Cs2TeOF4 (Cmcm): calculated and measured properties

Volume: calculated: r²SCAN 21.89 Å³/atom; r2SCAN+rVV10 20.95 Å³/atom; PBE 24.14 Å³/atom | measured: 21.96 Å³/atom (diffraction)